Simulation summary

BaSrCdTeO6 (space group Cm, monoclinic), on the lattice of BaSrZnTeO6 by DFT-PBEsol (remark: without LO-TO splitting) => top optical phonon 773 cm-1
CaBeZn2S4 (space group P3m1, trigonal) by DFT-HSE06 => volume 20.9 Å³/atom
LaVO4 (space group I41/a), started as I41/a by DFT-PBEsol => shear modulus (Hill average) 47.22 GPa, Young's modulus (Hill average) 127.0 GPa, energy relative to the I41/amd structure 25.45 meV/atom, Poisson's ratio (Hill average) 0.344, longitudinal speed of sound in a polycrystal 6.108 km/s
ordered Ba0.25Ca0.75O (space group Cmmm, orthorhombic), on the lattice of BaSr3O4 by DFT-HSE06 => theoretical smallest direct gap 4.491 eV
In4Ga3Sb7 (space group R3m, rhombohedral) by DFT-r2SCAN => volume 32.5 Å³/atom
CsRb2KH4 (space group Cmmm) by DFT-r2SCAN => mean electron mass 0.51 m_e
ordered K0.75Rb0.25Br (space group Cmmm, orthorhombic) by DD-RSH-CAM => theoretical band gap 7.71 eV
TiAu2 (space group I4/mmm, tetragonal), +0.8% uniaxial strain along [100] by MACE-MPA-0 (machine-learned potential) => volume 17.2 Å³/atom; vs experiment: unstrained TiAu2 (I4/mmm): volume 16.74 Å³/atom (diffraction)